## Ga3PAsSb in P3m1, no. 156, (11-20) surface plane, slab thickness = 6.2 Å
WC results
theoretical band gap: 0.3 eV

## LaTe2 in Pma2, no. 28
vdW-DF results
theoretical band gap: 0.0 eV

## ScBiO2S in Cmcm, no. 63
DFT-PBEsol results
theoretical band gap: 1.4 eV

## ZrIn2N3 in Immm
DFT-PBE results
theoretical band gap: 0.0 eV

## LaBiAl2O6 in P4_2/mcm, no. 132
DFT (LDA) results
theoretical band gap: 2.6 eV

## argutite (GeO2), (110) surface plane, slab thickness = 12.5 Å
AM05 results
theoretical band gap: 1.4 eV
experimental value: bulk GeO2 (rutile, P42/mnm): band gap = 4.68 eV (10 K, optical absorption)

## Hf5SiN8 in R-3m, no. 166
HSE06@PBE results
theoretical band gap: 2.2 eV

## Sr2MgB2O6 in C2/m, no. 12, (100) surface plane, slab thickness = 12.0 Å
DFT-PBEsol results
theoretical band gap: 3.4 eV
experimental value: bulk Sr2MgB2O6 (C2/m): optical gap = 7.21 eV (single crystal, UV cut-off edge in transmission)

## rock-salt AgCl, (001) surface plane, slab thickness = 22.2 Å
PBE0@PBE results
theoretical band gap: 3.2 eV
experimental value: bulk AgCl (rock-salt, Fm-3m): band gap = 3.2 eV (300 K, indirect)

## AlN in F-43m, (110) surface, 15.5 Å film
BLYP results
theoretical band gap: 3.0 eV
experimental value: bulk AlN (zincblende, F-43m): band gap = 5.34 eV

## LiGaGe in F-43m, no. 216
vdW-DF-C09 results
theoretical band gap: 0.0 eV

## TaVN in P4/nmm, no. 129, (100) surface plane, slab thickness = 7.6 Å
DFT-PBEsol results
theoretical band gap: 0.0 eV

## TaMoS2Se2 in Pm, no. 6, sheet, layer count 1
DFT-PBEsol results
theoretical band gap: 0.0 eV

## β-PtI2 in P2_1/c, no. 14, (001) surface plane, slab thickness = 6.7 Å
HSE06@PBE results
theoretical band gap: 0.9 eV

## Cd5HgS6 in Pm, no. 6
rev-vdW-DF2 results
theoretical band gap: 0.6 eV

## chalcopyrite ZnGeP2 in I-42d, no. 122
PBEsol+D3(BJ) results
theoretical band gap: 1.1 eV
experimental value: band gap = 2.0 eV (single crystal, absorption edge and electroreflectance)

## BiSbTe3 in R3m, sheet, 2 layers
PBE0@PBE results
theoretical band gap: 1.1 eV

## Cs2WCl6, (110) film, approx. thickness 7 Å, Br instead of the outermost Cl
DFT-HSE06 results
theoretical band gap: 0.5 eV

## Mg2ZnO3 in Immm, no. 71, (001) surface plane, slab thickness = 9.1 Å
PBEsol0 results
theoretical band gap: 3.5 eV

## Ga2SeS in R3m, sheet, 1 layer
PBE0@PBE results
theoretical band gap: 3.8 eV

## Yb4S3O in Pm-3m, no. 221
DFT-PBE results
remark: doubtful
theoretical band gap: 0.0 eV

## Sn3GeN2Br2, sheet
HSEsol results
theoretical band gap: 1.2 eV

## In4Te2SeS in Pm, no. 6, sheet, layer count 1
vdW-DF results
theoretical band gap: 1.1 eV

## ZnI2 in P42/nmc, sheet, 3 layers
LDA (VWN) results
theoretical band gap: 2.3 eV
experimental value: bulk ZnI2 (I41/acd): band gap = 4.75 eV